{"formula": "strontium-intercalated graphite (SrC₆)", "xc": "r²SCAN", "ΔH_f [eV/atom]": -0.08}
{"formula": "Ni₅Si₂Te₈", "sg": "R3̄m", "xc": "r²SCAN", "net magnetic moment μ [μ_B/atom]": 0.00}
{"formula": "RbAu₃Se₂ (rubidium gold selenide)", "sg": "P3̄m1", "xc": "r²SCAN", "electronic contribution to the dielectric constant from r2SCAN": 5.99}
{"formula": "CaMnGe", "sg": "P63/mmc", "xc": "r²SCAN", "density [g cm⁻³]": 4.24, "decomposition energy ΔE_d (compound minus competing phases) [meV per atom]": 164, "cohesive energy [eV/atom]": 3.52, "DOS at E_F [per eV per atom]": 0.11}
{"formula": "Tl₄VO₅ (thallium vanadium oxide)", "sg": "P3", "case": "nonmagnetic calculation", "xc": "r²SCAN", "theoretical bandgap [eV]": 2.01}
{"formula": "FeMoO(PO₄)", "sg": "Imma", "xc": "r2SCAN+U", "volume [Å^3/atom]": 12.0}
{"formula": "fluorite-type CrH₂", "xc": "GGA-PBE", "density [g cm⁻³]": 5.04, "decomposition energy ΔE_d (compound minus competing phases) [meV per atom]": 45, "cohesive energy [eV/atom]": 2.84, "DOS at E_F [per eV per atom]": 0.48}
{"formula": "LiErTe₂ (lithium erbium telluride)", "sg": "P3m1", "xc": "r2SCAN+rVV10", "ΔH_f [eV/atom]": -1.48}
{"formula": "GdZnSi (gadolinium zinc silicide)", "sg": "I4̄m2", "xc": "r²SCAN", "maximum on-site magnetic moment [μ_B]": 7.21, "magnetization [T]": 1.44, "abs(P(E_F)) [%]": 30, "magnetic energy difference ΔE = E_other − E_FM (lowest-energy other order) [meV per magnetic atom]": 5}
{"formula": "NiCr₂O₇ (nickel chromium oxide)", "sg": "C2", "xc": "r2SCAN+U", "maximum on-site magnetic moment [μ_B]": 1.68, "magnetization [T]": 0.00, "magnetic energy difference ΔE = E_other − E_FM (lowest-energy other order) [meV per magnetic atom]": -5}
{"formula": "LuYCl₆ (lutetium yttrium chloride)", "sg": "P312", "xc": "r2SCAN0", "ΔH_f [eV/atom]": -2.66}
{"formula": "intermetallic Li₂IrSn", "sg": "F4̄3m", "xc": "GGA-PBE", "density [g cm⁻³]": 8.70, "decomposition energy ΔE_d (compound minus competing phases) [meV per atom]": -70, "cohesive energy [eV/atom]": 3.83, "DOS at E_F [per eV per atom]": 0.39}
{"formula": "BeHCl", "sg": "P2₁/c", "xc": "HSE", "theoretical bandgap [eV]": 6.79}
{"formula": "Br", "sg": "Cmcm", "xc": "r2SCAN+rVV10", "theoretical smallest valence-to-conduction band separation at the same k-point [eV]": 1.71}
{"formula": "Cu3PtTe2I3", "sg": "P-3m1", "xc": "HSE", "theoretical bandgap [eV]": 0.00}
{"formula": "intermetallic Pd₂BeAl", "sg": "P2₁", "xc": "r²SCAN", "density [g cm⁻³]": 7.91, "cohesive energy [eV/atom]": 4.56, "DOS at E_F [per eV per atom]": 0.33}
{"formula": "BaAl2Se2S2", "sg": "Fddd", "xc": "HSE", "theoretical bandgap [eV]": 4.25}
{"formula": "tetragonal LaC₂", "sg": "I4/mmm", "xc": "r²SCAN", "density [g cm⁻³]": 5.26, "decomposition energy ΔE_d (compound minus competing phases) [meV per atom]": -24, "cohesive energy [eV/atom]": 6.71, "DOS at E_F [per eV per atom]": 0.33, "measured": "density 5.3 g/cm³ (C11 type, tetragonal)"}
{"formula": "Ca₅Mn₂O₈ (calcium manganese oxide)", "sg": "Immm", "xc": "r2SCAN+U", "maximum on-site magnetic moment [μ_B]": 4.33, "magnetization [T]": 0.00, "magnetic energy difference ΔE = E_other − E_FM (lowest-energy other order) [meV per magnetic atom]": -1}
{"formula": "YBC", "sg": "Cmcm", "xc": "rev-vdW-DF2", "ΔH_f [eV/atom]": -0.53}
{"formula": "intermetallic Mg₂TiPt₃", "sg": "P4/mmm", "xc": "r²SCAN", "net magnetic moment μ [μ_B/atom]": 0.00}
{"formula": "Ti₃Co₅B₂ (titanium cobalt boride)", "sg": "P4/mbm", "case": "nonmagnetic calculation", "xc": "r²SCAN", "volume [Å^3/atom]": 10.6, "measured": "Ti3Co5B2 (P4/mbm): volume 10.95 Å³/atom (diffraction)"}
{"formula": "ZrTi₂AlSi (zirconium titanium aluminum silicide)", "sg": "I4/mmm", "xc": "r²SCAN", "net magnetic moment μ [μ_B/atom]": 0.00}
{"formula": "Cs₄Cl₃ (cesium chloride)", "sg": "P4/mmm", "xc": "GGA-PBE", "volume [Å^3/atom]": 52.1}
{"formula": "LaAgAs", "sg": "P4/nmm", "xc": "r²SCAN", "volume [Å^3/atom]": 25.3}
{"formula": "MgMn₄Se₅ (magnesium manganese selenide)", "sg": "I4̄", "xc": "r2SCAN+rVV10", "density [g cm⁻³]": 4.26, "decomposition energy ΔE_d (compound minus competing phases) [meV per atom]": 30, "cohesive energy [eV/atom]": 3.93}
{"formula": "intermetallic GdPdAl", "sg": "Pnma", "xc": "r²SCAN", "maximum on-site magnetic moment [μ_B]": 7.11, "magnetization [T]": 0.00, "abs(P(E_F)) [%]": 0.0, "magnetic energy difference ΔE = E_other − E_FM (lowest-energy other order) [meV per magnetic atom]": -9}
{"formula": "Cs₂La₃YCl₁₄ (cesium lanthanum yttrium chloride)", "sg": "P2₁/m", "xc": "r2SCAN+rVV10", "theoretical bandgap [eV]": 4.72}
{"formula": "KMn4O8", "sg": "C2/m", "xc": "r2SCAN+U+rVV10", "volume [Å^3/atom]": 14.2}
{"formula": "La₄BiO₄Br", "sg": "Cmmm", "xc": "r2SCAN+rVV10", "density [g cm⁻³]": 6.81, "decomposition energy ΔE_d (compound minus competing phases) [meV per atom]": -50, "cohesive energy [eV/atom]": 6.43}
{"formula": "Mn₆ZnGaC₂ (manganese zinc gallium carbide)", "sg": "Fm3̄m", "xc": "GGA-PBE", "maximum on-site magnetic moment [μ_B]": 1.97, "magnetization [T]": 0.00, "abs(P(E_F)) [%]": 0.0, "magnetic energy difference ΔE = E_other − E_FM (lowest-energy other order) [meV per magnetic atom]": -37}
{"formula": "Pt₂ZnP (platinum zinc phosphide)", "sg": "P2₁", "case": "nonmagnetic calculation", "xc": "r²SCAN", "volume [Å^3/atom]": 15.4}